Calculated properties

PET-OMat-S (machine-learned potential) gives a neutral In vacancy in a sheet of InTe (36-atom cell, In-rich) a defect formation enthalpy ΔHf of 1.28 eV.
r²SCAN gives a (001)-oriented film of Ca1 Co4 Sn6 (slab thickness of about 9 Å, indexed in the ordered cell, Sn atoms nearest the surface replaced with Pb) a work function φ of 4.30 eV.
rMS-RPBEl predicts that a (0001)-oriented film of Al2 Ge2 Yb1 (around 14 angstroms thick, outermost aluminum swapped out for indium) has a work function φ of 3.53 eV.
HSE06 gives a neutral Ru interstitial in Fr2KRuF6 [Fm-3m] (30-atom cell) a total spin moment per cell of 5 μ_B and a largest local spin magnetic moment μ_spin of 2.357 μ_B.
PBEsol+SOC gives L12 Fe3Ge a density of states within about 0.4 eV of the Fermi energy of 0.969 states/eV per atom, a largest local spin magnetic moment μ_spin of 2.195 μ_B and a magnitude of the largest atomic orbital magnetic moment of 0.065 μ_B. In experiments on it, the ordered moment is 2.2 μB (for Fe, magnetization and Mossbauer spectroscopy).
r2SCAN+rVV10 gives the (100) surface of HfNiSi2 [P4/nmm] (11.0 Å film) a surface energy γ of 2.28 J m-2.
LDA gives Hf1 N2 Ti1 [I4_1/amd] (remark: without LO-TO splitting) a top zone-centre optical mode of 584 1/cm.
r²SCAN gives the As1 Ge1 N1 Sr2(010) surface [P2_1/m] (7.9 Å thick layer) a calculated bandgap of 0.31 eV.
BLYP gives the In1 S4 Sc8(101) surface [I4/m] (3.4 Å thick layer) a work function φ of 2.31 eV.
HSE06 predicts that a neutral Se interstitial in Li4SSe [P4/mmm] (48-atom cell) has a calculated largest Eg near the Fermi energy of 3.359 eV and a calculated HOMO-LUMO energy gap ΔEHL of 3.359 eV.
SevenNet-l3i5 (machine-learned potential) predicts that Al1 Bi2 In2 P1 [I-4m2] has an atomic volume of 33.4 Å³/atom.
r²SCAN predicts that the Mg2 O3 Zn1(010) surface [Cmmm] (12.7 Å thick layer) has a valence band maximum below the vacuum level of 4.52 eV.
HSE06 gives a neutral Ta-site vacancy (V(Ta)) (site 2 of 3) in Nb4 Ta3 Zr1 [P4/mmm] (32-atom cell, chemical potentials of the pure elements) (remark: doubtful: it includes the strain energy of another functional's geometry) a defect formation enthalpy ΔHf of 2.56 eV.
HSEsol predicts that the Au4 Rh1(100) surface [I4/m] (9.5 Å thick layer) has a work function φ of 5.36 eV.
PBEsol+DMFT predicts that N5 Ta4 V1 [P-6m2] has a long-time d-shell moment in the paramagnet (maximum over sites) of 0.000 μ_B and an instantaneous d-shell moment (maximum over sites) of 1.685 μ_B.
rev-vdW-DF2 predicts that Pd1 Pt3 S8 [R-3m] has an atomic volume of 19.8 Å³/atom.
r²SCAN gives Ta2Pd [Fmmm] a density of states within about 0.4 eV of the Fermi energy of 0.747 states/eV per atom.
r2SCAN+D3(BJ)-ATM predicts that Ca3 In3 Mg2 [Immm] has a density of states within about 0.2 eV of the Fermi energy of 0.375 states/eV per atom.
r²SCAN predicts that a neutral Sb interstitial (Sb(i)) in Li1 Mn1 Sb1 [P4/nmm] (24-atom cell, chemical potentials of the pure elements) (remark: doubtful) has a defect formation enthalpy ΔHf of 2.05 eV.
r²SCAN predicts that the (010) surface of Ca2N2S [C2/c] (3.9 Å film) has a calculated bandgap of 0.19 eV.
LDA gives InGaAl6P4As4 [Imm2] (remark: doubtful: it includes the strain energy of another functional's geometry) an energy of mixing ΔE_mix (reference states: InAl3P2As2 and GaAl3P2As2, both in space group Amm2) of 1.683 meV/atom.
r2SCAN+SOC predicts that the C1 Ge1 Ti3(110) surface [Cmcm] (12.1 Å thick layer) has a density of states within about 0.2 eV of the Fermi energy of 0.731 states/eV per atom.
HSE06 predicts that a neutral Sc-site vacancy (V(Sc)) (site 1 of 3) in N1 O5 Sc5 [C2/m] (33-atom cell, chemical potentials of the pure elements) (remark: doubtful: it includes the strain energy of another functional's geometry) has a defect formation enthalpy ΔHf of 1.13 eV.
N12 gives the (001) surface of NbVSi [Pnma] (3.9 Å film) (remark: doubtful: it includes the strain energy of another functional's geometry) a surface energy γ of 3.16 J m-2.
r²SCAN gives Ag2 Ca1 S4 Si1 [I222] an atomic volume of 21.2 Å³/atom.
HSE06 gives the Al1 Cu1 Ga1(100) surface [P4/nmm] (22.4 Å thick layer) a work function φ of 4.49 eV.
AM05 predicts that Lu on the Cd site (Lu(Cd)) in cadmium(II) oxide [Fm-3m] (with 25% lutetium) has a density of states within about 0.4 eV of the Fermi energy of 0.104 states/eV per atom.
DD-RSH-CAM predicts that Ga substituting for Al in InAl2AsSb2 [Imm2] (1 in 18) has a calculated largest Eg near the Fermi energy of 1.398 eV and a calculated HOMO-LUMO energy gap ΔEHL of 1.398 eV.
DD-r2SCANH predicts that H on the O site (H(O)) (next to 2 V) in hafnium pyrovanadate [Pa-3] (site fraction 1/28) has a calculated HOMO-LUMO energy gap ΔEHL of 2.866 eV, a total spin moment per cell of 1 μ_B and a largest local spin magnetic moment μ_spin of 0.454 μ_B.
PBEsol gives a neutral Au antisite on the Mg site (Au(Mg)) in Au2 Mg1 O4 [C2/c] (28-atom cell, chemical potentials of the pure elements) (remark: doubtful: it relaxed to a cell whose proportions differ from the given one's by over 8%) a defect formation enthalpy ΔHf of 6.40 eV.
r²SCAN predicts that a neutral Sn interstitial (Sn(i)) in B2 Nb4 P1 Sn1 [P-6m2] (32-atom cell, chemical potentials of the pure elements) has a defect formation enthalpy ΔHf of 7.19 eV.
PET-OMAD-S (machine-learned potential) predicts that C1 Mg1 Ti2 [R3m] has an elastic stiffness coefficient c44 of 34.31 GPa and a Voigt-Reuss-Hill Poisson ratio ν_VRH of 0.240.